DFT results

With r²SCAN, we obtain for half-Heusler ScPtSb in F-43m a cell length a of 6.357 Å, a crystallographic density Dx of 9.357 g/cm3, a mean NN distance of 2.752 Å, a shortest Sc nearest-neighbour distance of 2.752 Å and a distance from scandium to the furthest atom in its first coordination sphere of 2.752 Å. Measurements on it find a = 6.312 Å (powder).
Calculations on BeZnSe2 in Pna21 (under 3 GPa) with r²SCAN yield a cell length a of 6.496 Å, a lattice constant b of 7.553 Å, a length of lattice vector c of 6.207 Å, a crystallographic density Dx of 5.067 g/cm3, a mean NN distance of 2.260 Å and a shortest Be nearest-neighbour distance of 2.204 Å.